PET-OMat-S (machine-learned potential) run on AsTe3 (space group R3m) finished: ΔHf = 0.11 eV per atom
PBEsol run on PtZrSe₄, 2D sheet finished: ΔHf = -0.75 eV per atom
LDA run on AuCu4Al5 (space group C2/m) (remark: doubtful: it includes the strain energy of another functional's geometry) finished: ΔHf = -0.28 eV per atom
PBE run on WTaAl6 (space group C2/m) finished: ΔHf = -0.22 eV per atom
PBE run on BaAl2TiO6 (space group R32) (remark: doubtful: it includes the strain energy of another functional's geometry) finished: ΔHf = -2.61 eV per atom
vdW-DF-C09 run on ScAgGe (space group P6̄2m, #189) finished: ΔHf = -0.63 eV per atom
MACE-MPA-0 (machine-learned potential) run on Ba₃CaP₂O (space group P4/mmm, #123) finished: ΔHf = -1.30 eV per atom
TPSS run on InVO4 (space group Cmmm) (remark: doubtful: it includes the strain energy of another functional's geometry) finished: ΔHf = -1.85 eV per atom
PBE run on Ge₂SnTiO₆ (space group P4/mmm, #123) finished: ΔHf = -1.50 eV per atom
PBEsol run on SnZnSSe (space group R3m, #160) finished: ΔHf = -0.44 eV per atom
MACE-MPA-0 (machine-learned potential) run on BaSrTi2O6 (space group Imm2) finished: ΔHf = -3.26 eV per atom
revPBE run on TaNb₂TiN₄ (space group R3m, #160) finished: ΔHf = -1.23 eV per atom
MACE-MPA-0 (machine-learned potential) run on LaCu₂PS₂ (space group I4/mmm, #139) finished: ΔHf = -0.49 eV per atom
r2SCAN+rVV10 run on AuSbSn₂ (space group P3̄m1, #164) (remark: doubtful: it includes the strain energy of another functional's geometry) finished: ΔHf = 0.01 eV per atom
MACE-MPA-0 (machine-learned potential) run on CdSn2MgO4 (space group Imm2) finished: ΔHf = -1.53 eV per atom
PBE run on Ru2O3 (space group R-3c) (remark: doubtful: it includes the strain energy of another functional's geometry) finished: ΔHf = -0.70 eV per atom
PBE+D3 run on CdIn₂SnO₆ (space group P6̄m2, #187) (remark: doubtful: it includes the strain energy of another functional's geometry) finished: ΔHf = -1.35 eV per atom
PET-OMAD-S (machine-learned potential) run on NbTi₃Si₄ (space group Pmmm, #47) finished: ΔHf = -0.57 eV per atom
MACE-MPA-0 (machine-learned potential) run on In2GaAl3N6 (space group Cm) finished: ΔHf = -0.76 eV per atom
PET-OMat-S (machine-learned potential) run on PbSe (space group I4/mmm, #139) (remark: doubtful: it includes the strain energy of another functional's geometry) finished: ΔHf = -0.57 eV per atom; vs experiment: PbSe (Fm-3m): formation enthalpy -24.6 kcal/mol, or -0.533 eV/atom (298 K)
LDA run on Al₃InN₄ (space group Pm3̄m, #221) (remark: doubtful: it includes the strain energy of another functional's geometry) finished: ΔHf = -0.97 eV per atom
revTPSS run on SnGe4SeTe4 (space group Cm) finished: ΔHf = -0.17 eV per atom
rVV10 run on Re₂S₃Se (space group P3m1, #156) finished: ΔHf = -0.27 eV per atom
PBE run on rutile (TiO₂) finished: ΔHf = -3.02 eV per atom; vs experiment: formation enthalpy -943.9 kJ/mol (298 K, CODATA review of thermochemical data)
r2SCAN+D3(BJ)-ATM run on TiPt₃SSe₇ (space group Pm, #6) (remark: doubtful: it relaxed to a cell whose proportions differ from the given one's by over 8%) finished: ΔHf = -0.64 eV per atom
PBE run on GaAlB₂N₄ (space group P1, #1), P1 ordered phase, 54% dissimilar pairs (remark: doubtful: it includes the strain energy of another functional's geometry) finished: ΔHf = -0.70 eV per atom
PBE run on KYMo₂O₆ (space group P4/mmm, #123) finished: ΔHf = -2.35 eV per atom
r²SCAN run on CaLa₂TiO₆ (space group R3̄, #148) finished: ΔHf = -3.61 eV per atom
PET-OMat-S (machine-learned potential) run on Al2SbBi (space group P4mm) (remark: doubtful: it includes the strain energy of another functional's geometry) finished: ΔHf = 0.07 eV per atom
PBE+D3(BJ) run on Hg2AsBr (space group P3m1) finished: ΔHf = -0.10 eV per atom
MACE-MPA-0 (machine-learned potential) run on HfW₅N₆ (space group P3̄1m, #162) finished: ΔHf = -0.39 eV per atom
PBEsol run on Ba₄Y₂ScGaSe₁₀ (space group Cm, #8) finished: ΔHf = -1.79 eV per atom